Simulation summary

According to DFT-r2SCAN, a neutral Ir vacancy in iridium oxide (space group P4₂/mnm) (supercell size: 24 atoms, chemical potential limit: O-rich) has a formation enthalpy of 1.11 eV. According to DFT-PBE, the (010) surface of NaBiS2 (space group Fdd2) (8.8 Å film) has a mean nearest-neighbour (NN) spacing of 2.675 angstrom, a vertical distance between the film's topmost and bottommost nuclei of 5.959 angstrom and a shortest interatomic distance of 2.514 angstrom. According to PBE+D3(BJ), Mo1 S4 Zr1 (space group P6̄m2) has an enthalpy of formation of -1.17 eV atom⁻¹. At the DFT-PBEsol level, the (112̄0) surface of ordered GaP₀.₂As₀.₈ (space group R3m) (thickness t = 6.0 Å) shows a mean nearest-neighbour (NN) spacing of 2.413 angstrom, a vertical distance between the film's topmost and bottommost nuclei of 4.509 angstrom and a shortest interatomic distance of 2.323 angstrom. According to SevenNet-0 (machine-learned potential), the (101̄0) surface of Li5 Mg1 (space group P6̄2m) (thickness t = 13.7 Å) has a surface formation energy of 0.37 J/m^2. According to DFT (LDA), Sr3Ca2O5 (space group C2/m) has a cell volume per atom of 15.0 Å³/atom. According to DFT-PBE, the (101̄1) surface of silicon dicarbide (space group P3̄m1) (thickness t = 11.9 Å) has a work function φ of 4.39 eV. According to DFT-r2SCAN, Bi at the Ge position (next to 4 Ge) in ordered Ge₀.₇₅Si₀.₂₅ (space group R3m) (1-in-21 replacement) has a computed width of the largest electronic gap close to EF of 0.322 eV and a computed highest occupied to lowest unoccupied eigenvalue gap of 0.000 eV. At the DFT-r2SCAN level, the (111) surface of Ir1 Si2 (space group Fm3̄m) (thickness t = 16.4 Å) shows a work function φ of 5.11 eV. At the DFT-HSE06 level, a sheet of AgP2BiSe6 (remark: doubtful) shows a conduction band minimum below the vacuum level of 3.99 eV. According to B3LYP, a neutral Ba vacancy (site 1 of 2) in Ba3 Hf2 O9 Zr1 (space group P4/mmm) (30 atoms per supercell) (remark: doubtful) has a total magnetization of the cell of 0.001 μ_B. According to rVV10, Bi at the Ti position in 1T-titanium diselenide (1-in-9 replacement) has a substitution energy of 3.42 eV. At the DFT-PBE level, the (110) surface of Hf2 Pd1 (space group I4/mmm) (thickness t = 11.5 Å) (remark: doubtful: it includes the strain energy of another functional's geometry) shows a surface formation energy of 1.83 J/m^2. At the r2SCAN+D3(BJ)-ATM level, Ba at the K position in K1 O3 Pd2 (space group R3̄m) (1-in-8 replacement) shows a total magnetization of the cell of 1 μ_B and a largest atomic spin magnetic moment of 0.503 μ_B. At the DFT-PBEsol level, the (001) surface of Au2 Ti1 (space group I4/mmm) (thickness t = 16.9 Å) shows a net spin moment of 0.10 μB per atom. According to PBEsol+D3(BJ), a sheet of 2H-SnS2 (space group P-3m1) (1 layer) has a computed band gap of 1.53 eV. When SnS2 (P-3m1) is measured, the band gap is 2.27 eV (monolayer). At the DFT-PBE level, a 2D form of Bi2 Sb2 Se5 Te1 shows an ionisation energy of 5.64 eV. At the DFT (LDA) level, Sb2Te3 (space group Pnma) (remark: without LO-TO splitting) shows a highest phonon wavenumber at q = 0 (without LO–TO splitting) of 166 cm-1. Measurements on Sb2Te3 (rhombohedral layered tetradymite type, R-3m) find a highest zone-centre phonon of 165.3 cm⁻¹ (single crystal, 300 K, Raman spectroscopy). At the LAK level, Au at the Pd position in C15 Laves phase BaPd₂ (1-in-16 replacement) (remark: doubtful: it includes the strain energy of another functional's geometry) shows a substitution energy of 0.02 eV. According to DFT-PBE, the (112̄0) surface of ordered Ta₀.₅Nb₀.₅P (space group P6̄m2) (thickness t = 5.0 Å) has a work function φ of 4.39 eV. At the r2SCAN+SOC level, a neutral Ba vacancy (site 2 of 2) in ordered Rb₀.₅K₀.₅Ba₃ (space group P6̄m2) (24 atoms per supercell) shows a D(E) averaged from about 0.4 eV below to about 0.4 eV above EF of 1.583 states/eV per atom. At the r2SCAN+D3(BJ) level, Se1 Te1 W1 (space group P3̄m1) shows an enthalpy of formation of -0.32 eV atom⁻¹. At the BLYP level, the (0001) surface of Ti3N2 (space group R-3c) (7.2 Å film) shows a work function φ of 4.27 eV. At the DFT-PBE level, a neutral N vacancy in chalcopyrite-type LiPN₂ (32 atoms per supercell) shows a total magnetization of the cell of 1 μ_B and a largest atomic spin magnetic moment of 0.087 μ_B.